Calculated properties

| Formula | Space group | Case | Theory | Remark | Result | experiment |
|---|---|---|---|---|---|---|
| W2SeTe3 | - | vanadium on the tungsten site (next to 2 Se and 4 Te) in a sheet, site fraction 1/12 | r²SCAN | - | calculated width of the largest electronic gap close to E_F 1.066 eV; calculated electronic gap between occupied and empty levels 0.000 eV | - |
| HfS2 | - | sheet | HSE06 | - | calculated width of the largest electronic gap close to E_F 1.884 eV; calculated electronic gap between occupied and empty levels 1.884 eV | - |
| CuAs3O8 | C2/m, no. 12 | phosphorus on the arsenic site (P_As) (6-fold site), site fraction 1/12 | HSE06 | - | calculated width of the largest electronic gap close to E_F 1.298 eV; calculated electronic gap between occupied and empty levels 1.298 eV | - |
| ringwoodite (Mg2SiO4) | - | manganese on the silicon site (Mn_Si), site fraction 1/8 | r²SCAN | - | calculated width of the largest electronic gap close to E_F 1.894 eV; calculated electronic gap between occupied and empty levels 0.000 eV | undoped Mg2SiO4 (Pnma): optical gap = 8.4 eV (optical absorption and reflectivity) |
| Ba2ZnSi2O7 | C2/c, no. 15 | hydrogen on the oxygen site (H_O) (site 4 of 4), site fraction 1/14 | r²SCAN | - | calculated width of the largest electronic gap close to E_F 3.244 eV; calculated electronic gap between occupied and empty levels 1.122 eV | - |
| γ-GaSe | R3m | - | LDA | - | calculated width of the largest electronic gap close to E_F 0.740 eV; calculated electronic gap between occupied and empty levels 0.740 eV | band gap = 2.0 eV |
| LiCuIn2S4 | I-4, no. 82 | - | HSE06 | - | calculated width of the largest electronic gap close to E_F 1.998 eV; calculated electronic gap between occupied and empty levels 1.998 eV | - |
| MgZnGa2Al2O8 | Imm2, no. 44 | - | Hartree-Fock | - | calculated width of the largest electronic gap close to E_F 14.51 eV; calculated electronic gap between occupied and empty levels 14.51 eV | - |
| YScN2 | P-3m1 | S substituting for N (next to 6 Y), 1 in 24 | HSE06 | - | calculated width of the largest electronic gap close to E_F 0.830 eV; calculated electronic gap between occupied and empty levels 0.000 eV | - |
| Mo4Se5Te3 | P1, no. 1 | - | r2SCAN+D3(BJ)-ATM | - | calculated width of the largest electronic gap close to E_F 0.854 eV; calculated electronic gap between occupied and empty levels 0.854 eV | - |
| ScGa3Al3N7 | Cm | neutral Al vacancy (site 3 of 3), 42-atom cell | r²SCAN | - | calculated width of the largest electronic gap close to E_F 1.798 eV; calculated electronic gap between occupied and empty levels 0.425 eV | - |
| Ag3AsS4 | I-42m, no. 121 | selenium on the sulfur site (Se_S), site fraction 1/32 | r²SCAN | - | calculated width of the largest electronic gap close to E_F 0.744 eV; calculated electronic gap between occupied and empty levels 0.744 eV | - |
| ScAgSn2Se4 | P2/m, no. 10 | neutral tin vacancy (V_Sn) (site 1 of 2), calculated in a cell of 32 atoms | r²SCAN | - | calculated width of the largest electronic gap close to E_F 0.356 eV; calculated electronic gap between occupied and empty levels 0.000 eV | - |
| BeAg2SnSe4 | I-4, no. 82 | - | GW (G0W0 from r2SCAN) | - | calculated width of the largest electronic gap close to E_F 1.204 eV; calculated electronic gap between occupied and empty levels 1.204 eV | - |
| pyrochlore Gd2Ti2O7 | - | vanadium on the titanium site, site fraction 1/8 | r²SCAN | - | calculated width of the largest electronic gap close to E_F 1.454 eV; calculated electronic gap between occupied and empty levels 0.779 eV | undoped Gd2Ti2O7 (cubic pyrochlore, Fd-3m): band gap = 3.5 eV |
| Cd5ZnSe6 | P1 | neutral Se vacancy (site 5 of 6), 24-atom cell | HSE06 | - | calculated width of the largest electronic gap close to E_F 1.834 eV; calculated electronic gap between occupied and empty levels 1.834 eV | - |
| Sn2Pt2S5Se3 | Pm | P substituting for S (site 2 of 5), 1 in 10 | HSE06+D3(BJ) | doubtful: the cell isn't fully relaxed | calculated width of the largest electronic gap close to E_F 0.201 eV; calculated electronic gap between occupied and empty levels 0.201 eV; total spin moment per cell 1 Bohr magnetons; maximum site-projected spin moment 0.317 Bohr magnetons | - |
| titanite-type CaGe2O5 | C2/c | - | DD-RSH-CAM | - | calculated width of the largest electronic gap close to E_F 6.491 eV; calculated electronic gap between occupied and empty levels 6.491 eV | - |
| P2S7 | P-1, no. 2 | - | HSE06+D3 | - | calculated width of the largest electronic gap close to E_F 2.972 eV; calculated electronic gap between occupied and empty levels 2.972 eV | - |
| CuSiO3 | Pmma | V substituting for Cu, 25% V | M05 | not the ground state; doubtful | calculated width of the largest electronic gap close to E_F 1.474 eV | undoped CuSiO3 (dehydrated dioptase, R-3): band gap = 3.52 eV (powder, 300 K, UV-VIS reflectance) |
| Ti4Pt3NiGe4 | R3m, no. 160 | - | PBEsol | - | calculated width of the largest electronic gap close to E_F 0.834 eV; calculated electronic gap between occupied and empty levels 0.834 eV | - |
| Ba2Sc2O5 | P4/mmm, no. 123 | yttrium on the barium site (Y_Ba) (8-fold site), site fraction 1/8 | HSE06 | - | calculated width of the largest electronic gap close to E_F 2.758 eV; calculated electronic gap between occupied and empty levels 0.000 eV | - |
| Ba2LaNbO6 | C2/m, no. 12 | - | PBEsol | - | calculated width of the largest electronic gap close to E_F 3.113 eV; calculated electronic gap between occupied and empty levels 3.113 eV | - |
| MgZn3O4 | P21/m | - | HSE06 | - | calculated width of the largest electronic gap close to E_F 3.416 eV; calculated electronic gap between occupied and empty levels 3.416 eV | MgZn3O4 (alloy, P63mc): band gap = 3.83 eV (film, optical absorption) |